| Compound | Space group | Case | Theory | Remark | Result | experimental value |
|---|---|---|---|---|---|---|
| orthorhombic Hf2SnSe6 (hafnium tin selenide) | Immm, no. 71 | pressurized to 4 GPa | DFT (PBE) | - | calculated energy gap 0.0 eV | - |
| rhombohedral GaInO3 (gallium indium oxide) | R-3, no. 148 | - | PBEsol0 | - | calculated smallest direct gap 4.187 eV | GaInO3 (β-Ga2O3 type, C2/m): band gap 3.3 eV (approximate) |
| Br2 Cl1 I3 Sb2 | - | 2D sheet | DFT (PBE) | doubtful | IP 6.4 eV | - |
| monoclinic SnWO5 (tin tungsten oxide) | Pm, no. 6 | - | DFT (r2SCAN) | doubtful: it includes the strain energy of another functional's geometry | E_form -1.9 eV/atom | - |
| Hf2CO2 | I4/mmm | - | r²SCAN+D3(BJ) | - | E_form -1.5 eV/atom | - |
| LiTaO3 | R-3c | +1% uniaxial strain along [0001] | DFT (PBEsol) | - | V/N 11 Å3/atom | unstrained LiTaO3 (R3c): volume 10.56 Å³/atom (diffraction) |
| hexagonal TiTaAlC (titanium tantalum aluminum carbide) | P6_3mc, no. 186 | - | DFT (r2SCAN) | - | V/N 14 Å3/atom | - |
| monoclinic Hf1 Se2 Sn1 Te2 | Pm, no. 6 | biaxial ε_∥ = +1.2%, (100) plane | r²SCAN+D3(BJ) | - | unit cell dimension a 6.552 angstrom; unit-cell parameter b 3.877 angstrom; cell length c 7.068 angstrom; mass density 6.570 g/cm^3; mean nearest-neighbour distance 2.740 angstrom; shortest Te nearest-neighbour distance 2.907 angstrom | - |
| orthorhombic SrZrPt2Ga2 intermetallic | Imm2, no. 44 | pressurized to 0.5 GPa | DFT (r2SCAN) | - | DOS near E_F (about ±0.2 eV) 0.547 states/eV per atom | - |
| Mg6HgSn | P4/mmm | - | DFT (LDA) | - | DOS near E_F (about ±0.2 eV) 0.421 states/eV per atom | - |
| spinel zinc thiochromite | Fd-3m, no. 227 | ferromagnetic (001) planes stacked antiferromagnetically | TASK | - | maximum local spin moment 2.959 Bohr magnetons | - |
| monoclinic Ge2 Si6 Ta1 W3 | Cm, no. 8 | - | DFT (PBE) | - | DOS near E_F (about ±0.4 eV) 0.243 states/eV per atom | - |
| Sr2TiRuO6 | I4/m | -0.5% biaxial strain in the (001) plane | DFT (PBE) | - | net magnetic moment μ 0.2 μB/atom | - |
| orthorhombic NbRu2IrO8 (niobium ruthenium iridium oxide) | Imm2, no. 44 | pressurized to 10 GPa | DFT (PBEsol) | - | V/N 10 Å3/atom | - |
| LiNbO2 | P63/mmc | +1% biaxial strain in the (0001) plane | DFT (PBE) | - | V/N 10 Å3/atom | unstrained LiNbO2 (P63/mmc): volume 9.66 Å³/atom (diffraction) |
| tetragonal KAgMnS2 (potassium silver manganese sulfide) | I-4m2, no. 119 | - | PET-OMat-S (machine-learned potential) | not the ground state | lowest zone-centre optic mode frequency (negative when imaginary) 49.70 cm^-1 | - |
| triclinic Ge1 Si1 | P1, no. 1 | pressurized to 5 GPa | GFN1-xTB (tight binding) | - | lowest zone-centre optic mode frequency (negative when imaginary) 72.56 cm^-1 | - |
| FeB-type titanium monosilicide | Pnma, no. 62 | - | DFT (r2SCAN) | - | first-shell Ti bond distance (max.) 2.756 angstrom | - |
| cubic Sn2MnO4 (tin manganese oxide) | Fd-3m, no. 227 | - | PBE+U | - | V/N 15 Å3/atom | - |
| rhombohedral As2 Ge1 S1 Te3 | R3m, no. 160 | - | DFT (LDA) | - | lowest zone-centre optic mode frequency (negative when imaginary) 34.86 cm^-1 | - |
| rhombohedral Cd1 Hg1 S1 Se1 | R3m, no. 160 | biaxial ε_∥ = -2%, (0001) plane | DFT (PBEsol) | - | ε_⊥ (normal to the (0001) plane) 1.839 % | - |
| cubic PtAg3 intermetallic | Pm-3m, no. 221 | - | EAM (force field) | - | longitudinal wave velocity of the polycrystalline aggregate 3.849 km s⁻¹; transverse elastic wave velocity in the polycrystal 1.809 km s⁻¹; Debye temperature from elastic constants 240.9 K | - |
| Mo4SSeTe6 | Pm | +0.5% uniaxial strain along [010] | PBE+D3(BJ) | - | V/N 23 Å3/atom | - |
| YLaAl2O6 | P-3m1 | - | mBJ | - | calculated energy gap 4.9 eV | - |
| anatase-type zirconium oxide | - | -1.5% axial strain in the [001] direction | DFT (PBEsol) | without LO-TO splitting | highest-frequency Γ mode without LO–TO splitting 609 cm^-1 | unstrained ZrO2 (monoclinic, P21/c): highest zone-centre phonon 753 cm⁻¹ (powder, Raman spectroscopy) |
| monoclinic O6 Si2 Ti1 | C2, no. 5 | uniaxial ε_[010] = +2%, ε_⊥ = 0 | B3LYP | - | calculated smallest direct gap 6.437 eV | - |
| Ru2Co3Si10 | I4/mmm | - | SCAN | doubtful: it includes the strain energy of another functional's geometry | E_form -0.4 eV/atom | - |
| HfW5N6 | P-31m | - | DFT (PBE) | - | unit cell dimension a 4.990 angstrom; cell length c 5.820 angstrom; mass density 15.63 g/cm^3; mean nearest-neighbour distance 2.199 angstrom | - |
| CuSbCl4 | P2/m | - | hybrid DFT (HSE06) | - | calculated energy gap 1.5 eV | - |
| Sr2HfSnO6 | I4/m | on the lattice of Sr2TiSnO6 | mBJ | - | calculated energy gap 6.5 eV | - |
| orthorhombic Fe3Ni5 intermetallic | Pmm2, no. 25 | biaxial ε_∥ = -0.5%, (001) plane | DFT (PBE) | - | net magnetic moment μ 1.4 μB/atom | - |
| monoclinic W4FeNiB4 (tungsten iron nickel boride) | C2/m, no. 12 | - | revPBE | - | E_form -0.4 eV/atom | - |